DFT results

## orthorhombic Cd(HCO2)(OH) (space group Pmn21)
r2SCAN results
crystal density: 3.97 g cm⁻³
formation energy ΔE_cp relative to the most competing phases: 96 meV/atom
cohesive energy: 4.21 eV per atom

## hexagonal rhenium(V) oxide (Re2O5) (space group P6/mmm)
r2SCAN results
net magnetization: 0.00 Bohr magnetons per atom

## rhombohedral sodium sulphide (Na2S) (space group R3m)
r2SCAN results
high-frequency dielectric constant: 3.38

## rhombohedral Th2IrReI2 (space group R3m)
r2SCAN results
crystal density: 9.28 g cm⁻³
formation energy ΔE_cp relative to the most competing phases: 209 meV/atom
cohesive energy: 5.74 eV per atom
density of states at the Fermi energy: 0.54 per eV per atom

## SnP (space group I4mm), (110) surface
r2SCAN results
workfunction: 4.29 eV

## cubic NiSi3P4 (space group P-43m)
r2SCAN, of the electrons alone, at long wavelengths results
birefringence Δn: 0.000
index of refraction: 4.108

## NaHf3HF12 (space group C2/c)
r2SCAN results
V/N: 10.8 Å³/atom

## triclinic Tl3AsTe3 (space group P1)
r2SCAN+rVV10 results
remark: without LO-TO splitting
highest-frequency Γ mode without LO–TO splitting: 201 cm⁻¹

## hexagonal KNbTe2 (space group P63/mmc)
r2SCAN results
formation energy from the elements: -0.79 eV per atom

## B1 lithium fluoride
HSE06 results
calculated band gap E_g: 11.79 eV
experiment: optical gap 12.61 eV (at an unstated temperature)

## Li6TlGe (space group P4/mmm)
linear response in r2SCAN results
λ: 0.69

## tetragonal NaAlTe2 (space group I4/mcm)
r2SCAN results
calculated band gap E_g: 1.78 eV

## BaCuGeF (space group P4/nmm)
PBEsol results
formation energy from the elements: -1.62 eV per atom

## monoclinic PtUO4 (space group C2/m), temperature: 600, doping: 20
r2SCAN's bands with HSE06's correction to the gap (with spin-orbit coupling) results
calculated signed energy gap E_g including SOC (negative for overlapping bands): 1.76 eV

## monoclinic Zn4Se2I3Br (space group C2)
HSE06+D3 results
V/N: 28.7 Å³/atom

## orthorhombic CuWO2(AsO4) (space group Pnma)
r2SCAN with independent particles and HSE06's gap, at long wavelengths results
static birefringence Δn (IPA): 0.351
independent-particle refractive index in the long-wavelength limit: 2.10